{"compound": "Pb₂Sn₂SeTe₃", "space_group": "Cmmm", "method": "HSE", "volume [Å³/atom]": 32.4}
{"compound": "TiHf₈", "space_group": "P6/mmm", "method": "PET-OMAD-S (machine-learned potential)", "volume [Å³/atom]": 21.0}
{"compound": "In₃P₂Sb", "space_group": "Cmc2₁", "method": "GGA-PBEsol", "volume [Å³/atom]": 28.2}
{"compound": "Ti₄CoNi₃Si₄", "space_group": "Pm", "method": "GGA-PBEsol", "volume [Å³/atom]": 12.8}
{"compound": "KInO2", "space_group": "P63/mmc", "method": "r2SCAN+D4", "volume [Å³/atom]": 14.4}
{"compound": "monoclinic PbSeO₄", "method": "HSE", "volume [Å³/atom]": 15.4, "measured": "volume 14.95 Å³/atom (diffraction)"}
{"compound": "Ca₂Ag₂BiSb", "space_group": "Pmc2₁", "method": "DFT-LDA", "volume [Å³/atom]": 23.9}
{"compound": "Ti₄Mn₄Co₄SnGe₃", "space_group": "P-43m", "method": "SOGGA", "volume [Å³/atom]": 12.2}
{"compound": "Cu₂Pd₄AuSn", "space_group": "Amm2", "method": "HSE", "volume [Å³/atom]": 15.2}
{"compound": "Rb2NiCl5", "space_group": "I4mm", "method": "r²SCAN", "volume [Å³/atom]": 29.3}
{"compound": "MnGa₃", "space_group": "Fmmm", "method": "GGA-PBEsol", "volume [Å³/atom]": 13.9}
{"compound": "double perovskite Sr₂CoOsO₆", "space_group": "I4/m", "method": "GGA-PBEsol", "volume [Å³/atom]": 11.8}